compound & symmetry & case & measured & method & remark & result \\
\hline
Au2 Li2 Ni1 & P4/mmm, tetragonal & 1/1 SL & - & SevenNet-l3i5 (machine-learned potential) & - & V/N 14.5 Å³/atom \\
O8 Si2 Sn1 Zr1 & P2/c, monoclinic & 2/2 SL & - & DD-RSH-CAM & - & calculated energy band gap 5.72 eV \\
As1 Ga2 P1 & Pmc2$_{1}$, orthorhombic & 1/1 SL & - & HSE06 & - & V/N 21.6 Å³/atom \\
Co2 Cu1 Pd1 Pt1 Si1 & P$\bar{4}$m2, tetragonal & 4/4 SL & - & MACE-MPA-0 (machine-learned potential) & - & V/N 14.6 Å³/atom \\
As2 Co1 Mo1 & P6$_{3}$/mmc, hexagonal & - & - & LDA & - & N(E) within ~0.4 eV of E$_{F}$ 0.480 states/eV per atom \\
Cu1 P1 Sr1 & P$\bar{6}$m2, hexagonal & - & - & rMS-RPBEl & - & heat of formation -0.77 eV/atom \\
Ag2 In2 S1 Se1 Te2 & R3m, rhombohedral & 1/1 SL & - & MACE-MPA-0 (machine-learned potential) & - & stiffness matrix element C44 9.43 GPa; Voigt-Reuss-Hill Poisson ratio ν$_{VRH}$ 0.405; aggregate compressional wave velocity V$_{P}$ 3.126 km s⁻¹; transverse elastic wave velocity in the polycrystal 1.250 km s⁻¹; Debye temperature from elastic constants 133.7 K \\
Au4 Lu1 Mg2 Y1 Zn4 & P2/m, monoclinic & 1/1 SL & - & SevenNet-l3i5 (machine-learned potential) & - & bulk modulus B$_{0}$ 81 GPa \\
Al1 Nb1 & P4/mmm, tetragonal & - & - & BEEF-vdW & - & V/N 16.9 Å³/atom \\
P1 Si1 & - & ultrathin sheet, 180°-twisted bilayer, P-on-Si stacking & - & PET-OMat-S+D3(BJ) (machine-learned potential) & - & interlayer binding energy E$_{b}$ of the two sheets 0.388 J/m^2 \\
Nb1 Ni1 & P4/mmm, tetragonal & - & Nb6.5Ni6.5 (alloy, R-3m): formation enthalpy -293.8 kJ/mol (calorimetry) & r²SCAN & - & heat of formation -0.13 eV/atom \\
Mn1 Rh1 Zn2 & P4/mmm, tetragonal & - & - & r²SCAN & - & V/N 13.8 Å³/atom \\
Mg1 Se2 Sn1 & P4/nmm, tetragonal & 4/4 SL & - & PBEsol & - & crystallographic density D$_{x}$ 5.284 g/cm^3; mean NN distance 2.745 angstrom; cell length a 4.085 angstrom; unit-cell edge length c 22.67 angstrom; average distance from Sn to its 6 nearest neighbors 2.927 angstrom; average distance from Mg to its 6 nearest neighbors 2.815 angstrom \\
Ta5V5Cu2 & Pmmm & 1 + 1 superlattice & - & PBEsol & - & N(E) within ~0.4 eV of E$_{F}$ 1.204 states/eV per atom; Voigt–Reuss–Hill shear modulus 51.55 GPa; isotropic Young's modulus in the Voigt–Reuss–Hill (VRH) scheme 142.0 GPa; Voigt-Reuss-Hill Poisson ratio ν$_{VRH}$ 0.377; aggregate compressional wave velocity V$_{P}$ 4.672 km s⁻¹; transverse elastic wave velocity in the polycrystal 2.075 km s⁻¹ \\
C4 Cr1 Hf1 Ti2 & Cm, monoclinic & - & - & MACE-MPA-0 (machine-learned potential) & - & bulk modulus B$_{0}$ 254 GPa \\
Co8 Fe2 Nb1 W1 & P$\bar{4}$m2, tetragonal & 1/1 SL & - & LDA & - & N(E) within ~0.4 eV of E$_{F}$ 1.395 states/eV per atom; spin polarisation in the vicinity of the Fermi level -45.13 %; largest atomic spin magnetic moment 2.376 μ_B \\
Bi1 Cu4 Sb1 Sn2 & P$\bar{6}$m2, hexagonal & 1/1 SL & - & PET-MAD-S 1.6 (machine-learned potential) & - & stiffness matrix element C44 36.24 GPa; Voigt-Reuss-Hill Poisson ratio ν$_{VRH}$ 0.325; aggregate compressional wave velocity V$_{P}$ 3.794 km s⁻¹; transverse elastic wave velocity in the polycrystal 1.931 km s⁻¹; Debye temperature from elastic constants 239.3 K \\
Sc3InS6 & R3 & - & - & PET-OMat-S (machine-learned potential) & - & V/N 21.7 Å³/atom \\
MoPdPt & Cmme & 2 + 2 superlattice & - & EAM (force field) & - & V/N 15.4 Å³/atom \\
HfTiS4 & P-3m1 & 2 + 2 superlattice & - & r2SCAN+rVV10 & - & calculated energy band gap 0.00 eV \\
C1 Hf2 Zr2 & P4/mmm, tetragonal & 3/3 SL & - & r²SCAN & - & N(E) within ~0.4 eV of E$_{F}$ 1.079 states/eV per atom \\
Pd3 Pt3 Ti2 & R$\bar{3}$m, rhombohedral & 1/1 SL & - & PBEsol & - & V/N 14.6 Å³/atom \\
SrNi2GaSi & P4/nmm & - & - & HSE06 & doubtful: it relaxed to a cell whose proportions differ from the given one's by over 8% & V/N 16.9 Å³/atom \\
Ba1 Cs1 Sb1 & P6$_{3}$/mmc, hexagonal & - & - & LDA & doubtful: it includes the strain energy of another functional's geometry & heat of formation -0.83 eV/atom \\
C1 Ga1 Hf2 & R$\bar{3}$m, rhombohedral & - & - & r²SCAN & - & heat of formation -0.85 eV/atom \\
CaMg2Sb2 & I4/mmm & - & - & PBEsol & - & R(589 nm) 49.63 %; RI at 589 nm 4.713; imaginary refractive index (589 nm) 2.188; RI at 193 nm 0.614; imaginary refractive index (193 nm) 2.123 \\
Eu2 F1 H1 Li2 Te2 & P$\bar{4}$m2, tetragonal & 1/1 SL & - & mBEEF & doubtful: it includes the strain energy of another functional's geometry & heat of formation -1.77 eV/atom \\
As1 Nb1 P1 Ta1 & Pm, monoclinic & 2/2 SL & - & PET-MAD-S 1.6 (machine-learned potential) & - & heat of formation -0.89 eV/atom \\
Co2 Hf4 Ni1 Pt1 & P$\bar{1}$, triclinic & 2/2 SL & - & MACE-MPA-0 (machine-learned potential) & - & bulk modulus B$_{0}$ 147 GPa \\
Br1 O2 Sr1 Y1 & I4mm, tetragonal & - & - & MACE-MPA-0 (machine-learned potential) & - & stiffness matrix element C11 97.23 GPa; stiffness matrix element C12 11.26 GPa; stiffness matrix element C13 16.54 GPa; stiffness matrix element C33 46.39 GPa; stiffness matrix element C44 -40.60 GPa; Γ-point frequency of the computational cell's topmost phonon branch 454.5 cm^-1 \\
LaYIr2AlGa2 & Cm & 1 + 1 superlattice & - & r²SCAN & - & average distance between each La atom and its closest neighbour 2.897 angstrom; average distance between each Y atom and its closest neighbour 3.002 angstrom \\
Cu2 K1 Na1 Se2 & P$\bar{3}$m1, trigonal & - & - & r²SCAN & - & stiffness matrix element C33 42.19 GPa; stiffness matrix element C44 16.85 GPa; Γ-point frequency of the computational cell's topmost phonon branch 194.3 cm^-1; Voigt-Reuss-Hill Poisson ratio ν$_{VRH}$ 0.251; aggregate compressional wave velocity V$_{P}$ 4.123 km s⁻¹; transverse elastic wave velocity in the polycrystal 2.376 km s⁻¹ \\